Calculated properties

formula & symmetry & theory & volume [Å³ per atom] & lab value \\
\hline
anti-Ruddlesden–Popper Ba$_{4}$As$_{2}$O & - & HSE06 hybrid DFT & 32.9 & - \\
Ca$_{2}$AgCl$_{5}$ & Cm, monoclinic & r2SCAN+rVV10 & 26.2 & - \\
PtSeS & P2$_{1}$2$_{1}$2$_{1}$, orthorhombic & r2SCAN+rVV10 & 21.4 & - \\
LiNiH$_{3}$ & Cmcm, orthorhombic & r2SCAN meta-GGA & 6.7 & - \\
SnP$_{2}$S$_{6}$ & C2, monoclinic & r2SCAN+rVV10 & 24.2 & - \\
Tl$_{3}$PO$_{4}$ & Imm2, orthorhombic & r2SCAN+rVV10 & 17.7 & - \\
Ba2PdO3 & Immm & r2SCAN meta-GGA & 17.5 & volume = 17.39 Å³/atom (diffraction) \\
Cs$_{2}$TlI$_{3}$ & P-3m1, trigonal & r2SCAN meta-GGA & 45.3 & - \\